Simulation summary

* La₂OSe₂ [P2₁/c]: DFT-PBEsol heat of formation -2.60 eV per atom
* MoSeTe [P6₃mc], nanosheet, 2 ML: MS2 calculated min. direct gap 0.689 eV
* Bi₂Sb₂S₃Te₃ [Cm], nanosheet, 2 ML: PBE+D3(BJ) (remark: doubtful) conduction band minimum below the vacuum level 4.75 eV
* GaInO₂ [R3m], nanosheet, 1-layer slab: PET-MAD-S 1.6+D3(BJ) (machine-learned potential) cleaving energy 0.59 J/m^2
* R8 germanium, (112̄0)-oriented surface, slab thickness 7.5 Å, H-passivated: PET-OMAD-S (machine-learned potential) γ (relative to bulk and molecular H₂) 0.437 J/m^2
* Ni3Sn [P63/mmc], (0001) surface, 10.6 Å film: DFT-PBEsol (remark: doubtful: it includes the strain energy of another functional's geometry) surface energy γ 1.71 J/m^2
* beta-GaInO₃: DFT-r2SCAN (remark: doubtful: it includes the strain energy of another functional's geometry) heat of formation -1.99 eV per atom
* SnSi₃ [P3m1], (112̄0)-oriented surface, slab thickness 10.0 Å, H-passivated: DFT (LDA) (remark: doubtful: it includes the strain energy of another functional's geometry) γ (relative to bulk and molecular H₂) 0.069 J/m^2
* MoW₇ [P4̄m2]: revPBE density of states within about 0.4 eV of the Fermi energy 0.474 states/eV per atom
* Cr3Si-type triniobium aluminide, molybdenum at the niobium position, 1/24 substitution: LAK (remark: doubtful: it includes the strain energy of another functional's geometry) substitution energy 0.02 eV
* AlInCdO₄ [R3m]: MACE-MPA-0 (machine-learned potential) Voigt–Reuss–Hill shear modulus 42.13 GPa, aggregate Young's modulus Y (VRH) 115.2 GPa, C11 198.5 GPa, C12 103.5 GPa, C13 107.8 GPa, C33 273.0 GPa
* orthorhombic germanium monoselenide, nanosheet, 3 ML: DFT-HSE06 calculated VBM–CBM gap 1.41 eV [observed: GeSe (Pnma): band gap 1.26 eV (nanostructure, 4 layers, diffuse reflectance)]
* B2 RuAl [Pm-3m], (110) surface, 4.2 Å film: DFT-PBEsol surface energy γ 2.64 J/m^2
* Al₆Ga [C2/m], neutral gallium antisite on the aluminum site (next to 10 Al and 2 Ga), 35-atom supercell, Al-rich conditions: DFT-PBEsol E_form 0.04 eV
* CsCl-type TlI [Pm-3m], (110) surface, 8.9 Å film: DFT-r2SCAN surface energy γ 0.15 J/m^2
* half-Heusler yttrium platinum bismuth, neutral boron interstitial, 24-atom host supercell, chemical potentials taken from the elemental phases: DFT-PBE (remark: doubtful: it includes the strain energy of another functional's geometry) E_form 3.50 eV
* diamond cubic elemental silicon, neutral monovacancy, cell size N_atoms = 54: DFT (LDA) calculated E_LUMO − E_HOMO 0.000 eV
* CaSrSi₄ [P2/c]: DFT-PBE (remark: doubtful) density of states within about 0.4 eV of the Fermi energy 0.281 states/eV per atom
* bcc elemental iron, (111)-oriented surface, d_slab = 7.2 Å: AM05 (remark: doubtful: it includes the strain energy of another functional's geometry) surface energy γ 3.49 J/m^2 [observed: Fe (Im-3m): mean surface energy 2.1 J/m² (generally measured just below the melting point)]
* Zn₄S₃Se [P3m1], neutral sulfur vacancy defect (site 3 of 3), 32-atom host supercell, chemical potentials taken from the elemental phases: r²SCAN+rVV10 E_form 4.32 eV
* B-type scandium(III) oxide [C2/m], neutral oxygen self-interstitial, cell size N_atoms = 30: DFT-HSE06 calculated widest band gap in the vicinity of the Fermi level 5.307 eV, calculated E_LUMO − E_HOMO 5.307 eV [observed: undoped Sc2O3 (cubic, Ia-3): band gap 6.0 eV]
* Zn₂CdMgGe₂O₈ [Imm2]: DFT-PBEsol heat of formation -1.72 eV per atom
* GaLiSSe [Pmn2₁], (100)-oriented surface, d_slab = 3.9 Å: DFT-PBE E_vac − E_VBM 5.83 eV
* GeSiO₄ [C222₁]: DFT-PBE unit-cell edge length a 7.180 Å, b-axis length 7.188 Å, lattice parameter c 7.116 Å
* GaInSeTe [P3m1]: DFT (LDA) heat of formation -0.38 eV per atom
* RhO2 [P42/mnm], neutral O vacancy, 24-atom cell: DFT-r2SCAN average nearest-neighbor outward relaxation at the defect site -0.056 Å, largest host-atom relaxation distance 0.066 Å
* B₂AsSb [R3m]: DFT-PBE atomic volume 16.2 Å³/atom
* AgAu [P6̄m2], (112̄0)-oriented surface, d_slab = 7.3 Å: DFT-PBE mean nearest-neighbour distance 2.824 Å, height difference between the highest and lowest nuclei in the film 5.730 Å, minimum nearest-neighbour distance 2.793 Å
* MgCu2 [Fd-3m], neutral Cu-on-Mg antisite, 24-atom cell: DFT-PBEsol density of states within about 0.4 eV of the Fermi energy 0.360 states/eV per atom
* Ca2NBr [R-3m], (11-20) surface, 3.7 Å film: SevenNet-l3i5 (machine-learned potential) surface energy γ 0.46 J/m^2
* Hf2Mo2C3 [R3m], W substituting for Mo (3-fold site), 1 in 8: DFT-PBEsol substitution energy 0.16 eV
* NbHfC₂ [P4/mmm], (110)-oriented surface, d_slab = 6.9 Å: DFT-PBE WF 3.37 eV